Q: What does GGA-PBEsol give for ordered MnSe0.5Te0.5 in R-3m (strained +1.2% in shear between [11-20] and [1-100])?
A: The maximum local spin moment is 3.992 Bohr magnetons, the strain energy is 0.329 meV/atom and the shear stress τ is 0.437 GPa.

Task: estimate the GGA-PBEsol result for MnHfSr2O6 in P4/mmm (+3% [100] uniaxial strain) (remark: not the ground state).
Answer: maximum local spin moment 2.715 Bohr magnetons, strain energy 9.641 meV/atom and uniaxial stress (tension positive) 8.019 GPa

Task: estimate the PBE+U result for Mn2Li2B2O7 in P21/m.
Answer: maximum local spin moment 3.900 Bohr magnetons

Task: estimate the r²SCAN result for Nb4Mn3O13 in Cm.
Answer: maximum local spin moment 4.470 Bohr magnetons

Q: What does r²SCAN+rVV10 give for In2AuCo in Cmmm (+3% isotropic strain within the (100) plane)?
A: The maximum local spin moment is 1.798 Bohr magnetons.

Q: What does GGA-PBE give for Al6CoY2Si4 in R-3m?
A: The maximum local spin moment is 0.000 Bohr magnetons.

Q: What does PBE+U give for MnCa2B2O6 in P21/c?
A: The maximum local spin moment is 4.620 Bohr magnetons.

Q: What does PW91 give for sodium iron trifluoride in Cmcm (FM ordering)?
A: The maximum local spin moment is 3.680 Bohr magnetons.
In the lab, NaFeF3 (Pnma) shows an ordered moment of 4.246 μB (for Fe, 2 K, neutron powder diffraction).

Q: What does GGA-PBE give for CoLiCsF4 in P4/mmm (under 3 GPa pressure)?
A: The maximum local spin moment is 2.414 Bohr magnetons.

Task: estimate the vdW-DF-C09 result for lead ferrotantalate in Fm-3m (+2% [111] uniaxial strain) (remark: not the ground state).
Answer: maximum local spin moment 3.971 Bohr magnetons
When unstrained Pb2FeTaO6 (alloy, R3m) is measured, the ordered moment is 3.08 μB (for Fe, 10 K, neutron powder diffraction).

Q: What does GGA-PBE give for rutile-type iron difluoride (+0.5% [001] uniaxial strain)?
A: The maximum local spin moment is 3.605 Bohr magnetons, the strain energy is 0.086 meV/atom and the uniaxial stress (tension positive) is 0.430 GPa.
Experiment gives unstrained FeF2 (P42/mnm) an ordered moment of 4 μB (for Fe, 23 K).

Task: estimate the r²SCAN result for VNbO4 in I41md (spins ferromagnetic).
Answer: maximum local spin moment 1.739 Bohr magnetons

Task: estimate the GGA-PBE result for Ta3Mn2Co5B5 in Pmmn.
Answer: maximum local spin moment 1.710 Bohr magnetons

Q: What does PBE+U give for HfFe2BaO6 in R3?
A: The maximum local spin moment is 4.010 Bohr magnetons.

Q: What does PBE+D2 give for MnCoOS in Cm (+2% uniaxial strain along [010])?
A: The maximum local spin moment is 3.631 Bohr magnetons.

Q: What does GGA-PBE give for FeScLa2O6 in R-3 (under 20 GPa pressure)?
A: The maximum local spin moment is 0.876 Bohr magnetons.

Q: What does GGA-PBE give for AlCr4CuS8 in F-43m?
A: The maximum local spin moment is 2.896 Bohr magnetons.
When it is measured, the ordered moment is 2.2 μB (for Cr, 2 K, powder neutron diffraction).

Task: estimate the GGA-PBE result for Al4Zn6Fe3 in P63/mmc.
Answer: maximum local spin moment 1.690 Bohr magnetons

Task: estimate the GGA-PBEsol result for CrLiPBr in P3m1 (+3% isotropic strain within the (0001) plane).
Answer: maximum local spin moment 2.967 Bohr magnetons, strain energy 11.55 meV/atom and average in-plane stress (tensile positive) 3.494 GPa

Task: estimate the PBE+U result for MnCo2Fe2O8 in C2221.
Answer: maximum local spin moment 4.310 Bohr magnetons

Q: What does PBE+U give for MnMg2Sr2F10 in C2/m?
A: The maximum local spin moment is 4.670 Bohr magnetons.

Task: estimate the rSCAN result for Mn3CoLi2O8 in R3m (+1% isotropic strain within the (0001) plane).
Answer: maximum local spin moment 2.655 Bohr magnetons

Q: What does vdW-DF-C09 give for nickelous bromide in R-3m (+2.4% isotropic strain within the (0001) plane)?
A: The maximum local spin moment is 1.363 Bohr magnetons, the strain energy is 8.377 meV/atom and the average in-plane stress (tensile positive) is 2.396 GPa.
In the lab, unstrained NiBr2 (R-3m) shows an ordered moment of 2 μB (for Ni).

Task: estimate the r²SCAN result for Mn2Ba2Sb2O in P63/mmc (same cell size and shape as Ba2Mn2Bi2O).
Answer: maximum local spin moment 3.838 Bohr magnetons

Task: estimate the r²SCAN result for RhMnAgO4 in Imma.
Answer: maximum local spin moment 3.660 Bohr magnetons

Q: What does r²SCAN give for rhombohedral BiFeO3 in R3c (+3% uniaxial strain along [0001]) (remark: not the ground state)?
A: The maximum local spin moment is 4.123 Bohr magnetons, the strain energy is 3.941 meV/atom and the uniaxial stress (tension positive) is 3.580 GPa.
Experiment gives unstrained BiFeO3 (R3c) an ordered moment of 3.8 μB (for Fe, approximate).

Q: What does r²SCAN give for FeAg4O3 in Cc?
A: The maximum local spin moment is 3.660 Bohr magnetons.

Q: What does r²SCAN give for Ta2MnCdO7 in Ima2?
A: The maximum local spin moment is 4.590 Bohr magnetons.

Task: estimate the WC result for a nanosheet of cobaltous chloride.
Answer: maximum local spin moment 2.487 Bohr magnetons

Task: estimate the PBE+U result for NiSr2B6O12 in R-3.
Answer: maximum local spin moment 1.810 Bohr magnetons

Q: What does HSE give for Cr2FeSe4 in Fd-3m (same cell size and shape as FeCr2S4)?
A: The maximum local spin moment is 3.147 Bohr magnetons.
As measured, unstrained Cr2FeSe4 (monoclinic, C2/m) has an ordered moment of 3.4 μB (for Fe, neutron diffraction).

Task: estimate the PBEsol+U result for huntite-type Fe3LaB4O12 (remark: not the ground state).
Answer: maximum local spin moment 4.253 Bohr magnetons